r²SCAN+D4 gives ZnCN2 (I-42d) a mean atomic volume of 12.9 Å^3/atom. Experimentally, it has a volume of 13.16 Å³/atom (293 K, diffraction).
r²SCAN+U predicts that V₄LiO₈ (Pm, no. 6) has a mean atomic volume of 10.3 Å^3/atom.
r2SCAN predicts that Rb2Y2NF5 (P4/mmm) has a mean atomic volume of 17.9 Å^3/atom.
r²SCAN+rVV10 gives CuCoO₄H₂ (Pm, no. 6) a mean atomic volume of 7.2 Å^3/atom.
PBE+D3 predicts that cubic dinitrogen tetroxide (NO₂) (Im-3, no. 204) has a mean atomic volume of 14.5 Å^3/atom. As measured, NO2 (Im-3) has a volume of 12.94 Å³/atom (100 K, diffraction).
r²SCAN+U predicts that MnFeO4 (Pmn21) has a mean atomic volume of 10.3 Å^3/atom.
r²SCAN+rVV10 predicts that WTa₃Se₄S₄ (R3m, no. 160) has a mean atomic volume of 20.6 Å^3/atom.
PBE gives HgBaGeS₄ (Ama2, no. 40) a mean atomic volume of 27.8 Å^3/atom.
PBE gives TaOsSn (F-43m) a mean atomic volume of 20.4 Å^3/atom.
r²SCAN+rVV10 gives Mn₃RbO₆ (Cmcm, no. 63) a mean atomic volume of 14.3 Å^3/atom.
r2SCAN predicts that BaCu4As2 (R-3m) has a mean atomic volume of 17.9 Å^3/atom. In experiments on it, the volume is 18.09 Å³/atom (diffraction).
PBE gives CsCl-type CsI (Pm-3m, no. 221) a mean atomic volume of 50.8 Å^3/atom. Measurements on CsI (Pm-3m) find a volume of 47.62 Å³/atom (diffraction).
PBE predicts that Al₂EuTe₄ (I422, no. 97) has a mean atomic volume of 33.1 Å^3/atom.
r²SCAN+rVV10 predicts that Gd₂C₃N₆ (C2/m, no. 12) has a mean atomic volume of 13.1 Å^3/atom.
r2SCAN gives CuCs₂As (Cmcm, no. 63) a mean atomic volume of 35.0 Å^3/atom.
r2SCAN gives K2NiO2 (Ibam) a mean atomic volume of 16.7 Å^3/atom. As measured, K2NiO2 (I4/mmm) has a volume of 20.06 Å³/atom (diffraction).